Formula & Space group & Case & Theory & Remark & Result & experiment \\
\hline
CaS & Fm-3m & on the lattice of CaSe & r²SCAN & - & static dielectric constant ε$_0$ 15.0 & unstrained CaS (Fm-3m): static permittivity = 9.3 \\
monoclinic HfTiNb$_2$N$_4$ & P2/m & under uniaxial strain of +0.5% in the [001] direction & PET-OMat-S (machine-learned potential) & - & volume 10.9 Å³/atom & - \\
La2ScRuO6 & P4/mmm & - & r²SCAN & - & magnetic moment per atom 0.10 μB per atom & - \\
HfZrO4 & I-4m2 & - & r²SCAN & - & volume 14.2 Å³/atom & - \\
rhombohedral CoRu$_3$ & R$\bar{3}$m & at the lattice parameters of CoCu$_3$ & TPSS & - & density of electronic states g(E) within roughly 0.2 eV on either side of the Fermi level 1.175 states/eV per atom; average Fermi velocity 4.749 10⁵ m/s & - \\
TiMoTe$_4$ & - & sheet, uniaxial ε = -2% along the shortest lattice translation & GGA-PBEsol & - & lattice parameter along the a axis 3.213 Å; b-axis lattice constant 6.450 Å; ⟨d$_{NN}$⟩ 2.731 Å; geometric thickness (center to center of the outermost atoms) 4.215 Å; shortest center-to-vertex distance in the Ti coordination polyhedron 2.717 Å; distance from Ti to its farthest first-shell neighbor 3.213 Å & - \\
trigonal Ag$_6$Cr$_2$GeF$_{18}$ & P321 & - & PBE+U & - & lattice parameter along the a axis 9.565 Å; unit-cell edge length c 5.237 Å & - \\
beta-ZrNCl & - & 3 GPa & vdW-DF-cx & - & computed minimum vertical band gap 2.111 eV & ZrNCl (R-3m) at ambient pressure: smallest direct gap = 3.4 eV (at an unstated temperature, by optical absorption) \\
zinc-blende Sn$_{0.5}$Ge$_{0.5}$ & - & - & GFN1-xTB (tight binding) & - & G$_{Hill}$ 22.37 GPa; Young's modulus (Voigt–Reuss–Hill average) 60.20 GPa; elastic modulus C$_{11}$ 86.12 GPa; elastic modulus C$_{12}$ 54.31 GPa; elastic modulus C$_{44}$ 28.12 GPa; Hill-averaged Poisson ratio 0.345 & - \\
rhombohedral InScO$_3$ & R$\bar{3}$c & - & MACE-MPA-0+D3(BJ) (machine-learned potential) & without LO-TO splitting & highest optical phonon frequency at Γ 628 1/cm & - \\
rhombohedral ZrSn$_3$S$_8$ & R$\bar{3}$m & - & r²SCAN & doubtful & ε$_∞$ (isotropic average) 7.132; direction-averaged n(0) 2.671 & - \\
tetragonal Hf$_3$Zr$_3$RuN$_7$ & I4mm & - & PET-OMAD-S (machine-learned potential) & - & G$_{Hill}$ 142.2 GPa; Young's modulus (Voigt–Reuss–Hill average) 358.7 GPa; elastic modulus C$_{11}$ 440.5 GPa; elastic modulus C$_{12}$ 210.2 GPa; elastic modulus C$_{13}$ 108.7 GPa; elastic modulus C$_{33}$ 520.9 GPa & - \\